Computed values

## rhombohedral NiO (R-3m)
rev-vdW-DF2 results
remark: not checked against measurements; open d shells are described poorly without a U
formation energy from the elements: -0.75 eV atom⁻¹
experiment: formation enthalpy -239.7 kJ/mol (powder, 298 K, experimental value from Kubaschewski's thermochemical tables)

## gas-phase dissociation GaMe2(SH) → GaMe(SH) + CH3
PBE0-D3(BJ)//ωB97X-D3(BJ) results
remark: not checked against measurements
dissociation energy at 0 K: 3.09 eV

## amorphous gallium zinc oxide with an atomic Ga:Zn ratio of 1:5, O atom (bonded to 1 Ga and 2 Zn; 3.40 Å from the defect) at interstitial H (charge +1; as a hydroxyl; nearest metals Zn at 2.4 Å, Zn at 2.6 Å, Zn at 2.6 Å, Zn at 2.6 Å and Zn at 2.7 Å)
HSE06 on r²SCAN geometries results
remark: such values missed their lab check; a learned potential made the glass
¹⁷O quadrupolar coupling constant C_Q: -4.98 MHz

## free-standing fluorite-type CeO2 (Fm-3m) nanosheet with (100) faces and 6 cation layers, with 3 H2O taken up on each face per 29 Å² cell
r²SCAN+rVV10 results
remark: not checked against measurements
energy relative to the bulk cubic (fluorite, Fm-3m) phase and free H2O at 0 K: -101.3 meV per cation

## product complex for the gas-phase ligand-exchange reaction AlF3 + Al(C2H5)3 → Al(C2H5)F2 + Al(C2H5)2F, singlet
ωB97X-D3(BJ) results
Al–F separation for the bond that undergoes scission in the reaction: 1.81 angstrom
MBO of the Al–F bond that breaks in the reaction: 0.61
Al–C separation for the bond that undergoes scission in the reaction: 4.18 angstrom
MBO of the Al–C bond that breaks in the reaction: 0.00
d(Al–C) for the bond formed by the reaction: 1.93 angstrom
bond order (Mayer) of the Al–C bond formed on going from reactants to products: 1.11

## an interstitial O2 molecule in amorphous In-Ga-Zn oxide (In:Ga:Zn = 3:1:1), at a site beside a void where it rests at charge 0 as a triplet O2 molecule, with O bonded to no metal, and O bonded to no metal, Fermi level at the conduction band minimum, against O2 gas
DD-PBE0 results
remark: a learned potential made the glass; not checked against measurements, and a related check on crystals missed; without dispersion; one site in one model; includes a lasting rearrangement of the glass
defect formation energy, q = 0: 0.74 eV
defect formation energy, q = -1: 0.12 eV

## C-type O3Y2, F in an interstitial position (F_i), with the pure elements as reservoirs
HSE06 hybrid DFT results
remark: a lower state may be missing; not checked against measurements
midgap formation energy: -3.40 eV
lowest-formation-energy charge state at midgap: -1 e
formation energy in the -1 charge state with the Fermi level at the valence band maximum: -0.57 eV

## surface reaction SiBr2N(CH3)2_ads → N(CH3)2_ads + SiBr2_ads on C54 TiSi2(111), Si termination
rev-vdW-DF2 results
transition-state N–Si bond length for the bond being broken: 2.98 angstrom
magnitude of the TS imaginary frequency with the slab atoms held fixed: 132 cm-1
Bader charge on the adsorbate in the transition state (net): -0.90 e
ZPE correction to the forward barrier: -0.06 eV